Computed values

As1 Sb1 Te3 (R3m), temperature: 600, bands: hse06, carriers: holes, doping: 19 by strained cells' levels (r²SCAN, without spin-orbit coupling) -> holes' deformation potential 3.8 eV
Li2Ni9Si3O16 (Cm) by DFT (r2SCAN) -> shear modulus 100 GPa, Young's modulus 258 GPa
chalcopyrite GaAlAs2 (I-42d) by DFT (r2SCAN) -> density 4.48 g/cm³, energy above competing phases 4 meV/atom, cohesive energy 3.58 eV/atom
Al1 Co1 O12 Sc6 (R3̄) by DFT (r2SCAN) -> formation energy -3.5 eV/atom
N1 Zr7 (R3̄) by DFT (r2SCAN) -> bulk modulus 103 GPa
F2 O8 Ta3 Tl1 (Cmmm) by hybrid DFT (HSE06) -> calculated band gap 1.7 eV
Cs2 Hf3 O8 (P2₁/m) by r²SCAN0 -> calculated band gap 3.4 eV
As1 Ni1 V1 (Pnma) by DFT (r2SCAN) -> volume 13 Å³/atom
kyanite (Al₂SiO₅) (P1̄) by DFT (r2SCAN) -> bulk modulus 192 GPa [expt.: bulk modulus 189 GPa (kyanite, isothermal, Birch-Murnaghan fit with pressure derivative 2.4, poorly constrained, synchrotron powder X-ray diffraction)]
Cl2 Ge2 Mg1 P2 (R3̄m) by r²SCAN+rVV10 -> bulk modulus 31 GPa
Au2 Ba1 Sn1 Te4 (I222) by DFT (r2SCAN) -> formation energy -0.7 eV/atom
In2 P4 Sn1 Zn1 (I4̄2m) by DFT (r2SCAN) -> lattice thermal conductivity along a at 300 K by the Boltzmann equation in r2SCAN 38.14 W/(m K), lattice thermal conductivity along b at 300 K by the Boltzmann equation in r2SCAN 38.14 W/(m K), lattice thermal conductivity along c at 300 K by the Boltzmann equation in r2SCAN 38.65 W/(m K), free path beyond which half of the heat is carried at 300 K by the Boltzmann equation in r2SCAN 436.6 nm, mean lattice thermal conductivity with one isotope of each element at 300 K by the Boltzmann equation in r2SCAN 40.74 W/(m K), share of the heat-carrying phonons' scattering that is by four-phonon collisions at 300 K by the Boltzmann equation in r2SCAN 19.6 %
Au1 Cs5 O1 Rb4(021) surface (Cmcm) by DFT (r2SCAN) (remark: perhaps lowered by a distortion) -> surface energy 0.1 J/m2
Au2 Cd3 (Cmcm) by DFT (r2SCAN) -> formation energy -0.2 eV/atom
Ca3 Cl1 S1 (P3̄m1) by vdW-DF3-opt2 -> density 2.09 g/cm³, energy above competing phases 64 meV/atom, states at Fermi level 0.52 per eV per atom
Cu1 La1 O3 (R3̄c) by DFT (r2SCAN) -> calculated band gap 0.5 eV
H2 P1 Pd6 (P4/mmm) by DFT (r2SCAN) -> volume 12 Å³/atom
F6 N1 Nb1 O1(011) surface (P1̄) by DFT (r2SCAN) -> surface energy 0.1 J/m2
Ba2 O6 Ta1 Ti1 (Fm3̄m) by DFT (r2SCAN) -> formation energy -3.3 eV/atom
In1 Zn1 (P6₃/mmc) by r²SCAN+rVV10 -> formation energy 0.0 eV/atom
pyroxmangite (manganese(II) metasilicate), (011̄) facet by r²SCAN+U -> surface energy 0.7 J/m2
Bi2 Er9 Ge3 O42 Pt2 Sm1 Sn7 (P3̄m1) by DFT (r2SCAN) -> volume 12 Å³/atom
In1 Mg6 Na1 S8 (Fm3̄m) by DFT (r2SCAN) -> formation energy -1.5 eV/atom
hexagonal Y2O2S (P-3m1) by hybrid DFT (HSE06) -> calculated band gap 4.1 eV [expt.: band gap 4.6 eV]